Simulation summary

| formula | space group | system | measured | method | remark | result |
|---|---|---|---|---|---|---|
| Ti4CuAg | P4/mmm | fixed Ti4AuAg cell | - | EAM (force field) | doubtful: it relaxed to a cell whose proportions differ from the given one's by over 8% | lowest optical phonon at the zone centre (negative if imaginary) 57.45 cm⁻¹ |
| MgS | P3m1 | - | MgS (Fm-3m): volume 17.61 Å³/atom (diffraction) | DFT-PBEsol | - | volume 22.6 Å³/atom |
| Ir4In4AlB | C2/m | - | - | r²SCAN+D3(BJ) | - | volume 16.6 Å³/atom |
| ordered W0.5Mo0.5SiC2 | P3m1 | - | - | DFT-HSE06 | - | bulk modulus 248 GPa |
| SnSi4Ge2C | Cm | - | - | DFT-PBEsol | - | formation energy 0.23 eV/atom |
| Al6P2As3Sb | P3m1 | - | - | r²SCAN+D3(BJ) | doubtful: it includes the strain energy of another functional's geometry | formation energy -0.54 eV/atom |
| C5Sn3 | R3m | - | - | AM05 | - | formation energy 1.38 eV/atom |
| YPb2BiO6 | C2/m | - | - | DFT (LDA) | - | hole mass (harmonic mean over directions) 1.258 m_e |